Computed values

formula	space group	system	functional	remark	result	expt.
In2GaTeSe2	-	sheet	LDA	doubtful	electron affinity 4.39 eV	-
monoclinic Pd₃Ni₂	#15	-	vdW-DF-C09	-	calculated band gap 0.00 eV	-
monoclinic Cu₆Zn₅Ge	#10	-	BEEF-vdW	-	density of states within about 0.4 eV of the Fermi level 0.258 states/eV per atom	-
BaCuBiSe3	P21/m	(010) surface, 4.2 Å film	HSE06	-	mean distance to the nearest neighbour 2.594 Å; distance between the film's outermost nuclei 2.418 Å; shortest distance between two atoms 2.392 Å	-
rhombohedral CoPt₂Al₄(0001) slab	#166	slab thickness = 13.5 Å	HSEsol+SOC	-	calculated band gap 0.00 eV	-
monoclinic Y₂CrMnO₆(010) slab	#14	slab thickness = 5.6 Å	HSEsol	not the ground state	electron affinity 3.03 eV	-
KNaNb2O6	P4/mmm	-	PBEsol	-	volume 12.5 Å³/atom	-
tetragonal Ti₂FePt	#123	-	HSE06	doubtful: it includes the strain energy of another functional's geometry	formation energy -0.40 eV/atom	-
TaMo2CrN2	P4mm	C substituting for N (next to 4 Cr, 1 Mo and 1 Ta), 1 in 8	PBEsol	-	density of states within about 0.4 eV of the Fermi level 0.546 states/eV per atom; spin polarisation near the Fermi level 21.70 %; net spin moment of the cell 6.856 μB; largest spin moment on one atom 1.754 μB	-
tetragonal In₂AlPAs₂	#119	-	PBEsol	-	lowest optical phonon at the zone centre (negative if imaginary) 56.97 cm⁻¹	-
K2RuBr6	C2/m	(110) surface, 11.7 Å film	HSE06	-	calculated band gap 1.62 eV	-
orthorhombic BaNCOI(001) slab	#62	slab thickness = 5.9 Å	r2SCAN	-	ionization energy 6.59 eV	-
WCo	P63/mmc	(10-10) surface, 4.1 Å film	PBEsol	-	density of states within about 0.2 eV of the Fermi level 1.477 states/eV per atom	-
zircon-type scandium vanadate(110) slab	#141	slab thickness = 4.8 Å	GW (G0W0 from PBE)	-	calculated smallest direct gap 5.876 eV	bulk ScVO4 (I41/amd): optical gap = 3.49 eV (77 K, lowest band of the luminescence excitation spectrum)
trigonal La₁₀ZnAgPb₆	#162	-	vdW-DF3-opt1	-	formation energy -0.57 eV/atom	-
orthorhombic Zr₃CoSi₂(001) slab	#62	slab thickness = 10.3 Å	GAM	-	work function 3.84 eV	-